[r²SCAN] ordered AgMg2GaSe1.5S2.5 (space group P1): conduction-band effective mass = 0.22 m0
[HSE06@PBE] SiO2 (space group Pna21): computed E_g = 7.43 eV; vs experimental value: SiO2 (quartz, P3121): band gap = 9.0 eV (approximate)
[optB88-vdW] GeSiO4 (space group P21), (001) surface, 21.4 Å film: ionization energy = 8.28 eV
[PBEsol] ordered Sb2Se2.5S0.5, atomically thin sheet: E_form = -0.22 eV atom⁻¹
[RPBE] Li, (110) film, about 10 Å thick, with Pb for the outermost Li: work function = 4.21 eV
[PBEsol] Ti2Pb2P3F3 (space group P2/m), Si-on-P substitution (site 1 of 2), 1 in 9: cell parameter a = 3.962 Å, lattice constant b = 8.912 Å, c lattice constant = 4.900 Å, mean dopant-site bond length (CN = 2) = 2.586 Å, relative change in volume per atom = -0.038 %
[PBEsol] FeNi (space group P4/mmm), (110) face, 3.4 Å film: specific surface energy = 2.63 J m-2
[HSEsol] ordered Hg0.5Zn0.5S0.5Se0.5 (space group P3m1), (11-20) face, 8.0 Å film: computed minimum direct band gap = 2.131 eV
[PBE+D3(BJ)] cubic gallium monoarsenide, neutral Ga vacancy defect, 32-atom cell, Ga-rich (remark: doubtful: it includes the strain energy of another functional's geometry): ΔE_f = 3.36 eV
[optB88-vdW] Mo2WNbS8 (space group Pmm2), neutral S-on-Mo antisite (site 1 of 2), 24-atom cell: N(E) within ~0.4 eV of E_F = 0.382 states/eV per atom
[PBE] ordered Cd0.5Mg0.5S (space group P3m1), neutral Cd vacancy defect, 36-atom cell, from the pure elements: ΔE_f = 4.23 eV
[PBEsol] GST225 (space group Cm): mean bond length at the Sb site for 6-fold coordination = 3.037 Å
[PET-MAD-S 1.6 (machine-learned potential)] molybdenum monophosphide (space group P63/mmc): E_form = -0.66 eV atom⁻¹
[LDA] ordered In0.5Ga0.5P0.25As0.75 (space group R3m), Ge-on-As substitution (next to 1 Ga and 3 In), 16.7% Ge (remark: doubtful): total magnetic moment per cell = 0.000 μB, largest atomic spin magnetic moment = 0.000 μB
[PBE] strontium diiodide (space group Pnma): cell parameter a = 12.57 Å, lattice constant b = 5.035 Å, c lattice constant = 8.513 Å; vs experimental value: a = 12.328, b = 4.92, c = 8.384 Å (diffraction, on the paper's own axes)
[WC] body-centered cubic columbium, (001) face, 9.8 Å film: N(E) within ~0.2 eV of E_F = 1.027 states/eV per atom